Ca5LaN4(100) surface [C2/m], 22.7 Å slab; v2-sregTM; vacuum work function 3.18 eV
VPdNi6 [P4/mmm], neutral Pd vacancy, 32-atom cell, from the pure elements; PET-OMat-S (machine-learned potential); defect formation energy 1.44 eV
Mg5MnS6 [C2/m], selenium at the sulfur position (site 1 of 2), with 4.17% selenium; HSE06; lattice constant a 6.381 angstrom; b lattice parameter 11.05 angstrom; c-axis lattice parameter 6.381 angstrom; average distance from the dopant site to its 6 nearest neighbors 2.666 angstrom; relative change in volume per atom 0.672 %
In3P2As [Pm], neutral In interstitial, 24-atom cell, from the pure elements; PBEsol+D3(BJ) (remark: doubtful: it includes the strain energy of another functional's geometry); defect formation energy 2.57 eV
Sc2Pd2Sn [P4/mbm]; SevenNet-0 (machine-learned potential); Hill shear modulus 22.31 GPa; E_Hill 62.47 GPa; C11 133.8 GPa; C12 102.3 GPa; C13 90.49 GPa; C33 112.9 GPa
AuZn4Ga(110) surface [P4/mmm], 4.8 Å slab; HISS (remark: doubtful: it includes the strain energy of another functional's geometry); specific surface energy 0.53 J m-2
Ag3In [P63/mmc], (10-10) surface, 10.2 Å film; PBEsol; vacuum work function 4.37 eV
Sb3Te2Se2 [C2/m]; HSE06; density of states within about 0.2 eV of the Fermi energy 0.341 states/eV per atom
PtAg3 [Pm-3m], iridium at the platinum position, on 1 of 8 sublattice sites; r²SCAN+rVV10; density of states within about 0.4 eV of the Fermi energy 0.388 states/eV per atom
Y4Pd3Cu [Pmm2], neutral yttrium vacancy defect (next to 2 Cu and 5 Pd), 32-atom supercell, referenced to the pure elements; PBEsol (remark: doubtful); defect formation energy 3.24 eV
chalcopyrite CdGeAs2 [I-42d]; HSE06; calculated widest band gap in the vicinity of the Fermi level 0.443 eV; calculated occupied-unoccupied gap 0.443 eV [lab value: band gap 0.56 eV (295 K, infrared transmission)]
TiCoGeSi(100) surface [Pmn21], 7.6 Å slab; PBEsol; vacuum work function 4.54 eV
Sr2MgAu4Ge3 [P-4m2], neutral magnesium on the gold site (site 3 of 3), cell size N_atoms = 30; HSE06; density of states within about 0.4 eV of the Fermi energy 0.344 states/eV per atom
YMn2B2 [I4/mmm], neutral Mn-on-Y antisite, 25-atom cell, from the pure elements; PBEsol; defect formation energy 2.73 eV
Ba2HfSe4 [P21/m], neutral selenium vacancy defect (site 1 of 3), 28-atom supercell, referenced to the pure elements; PBEsol; defect formation energy 4.33 eV
Ir6Al2B(111) surface [Fm-3m], 4.5 Å slab; rMS-RPBEl; vacuum work function 5.36 eV
La2Pd6P [R-3m]; MACE-MPA-0 (machine-learned potential); Hill shear modulus 28.45 GPa; E_Hill 78.73 GPa; C11 155.2 GPa; C12 90.63 GPa; C13 94.24 GPa; C33 147.4 GPa
rhombohedral nickel subselenide(0001) surface, 19.0 Å slab; v2-sregTM; density of states within about 0.2 eV of the Fermi energy 0.630 states/eV per atom
Hg2Zn2STe3 [Cm], neutral tellurium on the mercury site (next to 2 S and 2 Te), 32-atom supercell, referenced to the pure elements; HSE06 (remark: doubtful: it includes the strain energy of another functional's geometry); defect formation energy 2.01 eV
Ba9In4N [P-1], neutral In vacancy, 28-atom cell; HSE06; density of states within about 0.4 eV of the Fermi energy 0.834 states/eV per atom
Ga3As2Sb [R3], neutral Ga vacancy (site 4 of 4), 24-atom cell; HSE06 (remark: doubtful: the moment doesn't fit the electron count, so bands are partly filled on this k-mesh); calculated occupied-unoccupied gap 0.000 eV; total spin moment per cell 0.786 Bohr magnetons; maximum spin magnetic moment on a single atom 0.127 Bohr magnetons
MgCuAs(10-10) surface [P63mc], 10.6 Å slab; vdW-DF (remark: doubtful: it includes the strain energy of another functional's geometry); specific surface energy 0.94 J m-2
Cs2SnBr4I2 [I4/mmm]; HSE06; lattice constant a 8.171 angstrom; c-axis lattice parameter 11.22 angstrom; mass per unit volume 4.246 g/cm^3; nearest-neighbor distance averaged over all atoms 2.991 angstrom; minimum distance between any two atoms 2.634 angstrom
Ba2La4As3N2 [I4/mmm]; PBEsol; ΔE_f -1.27 eV/atom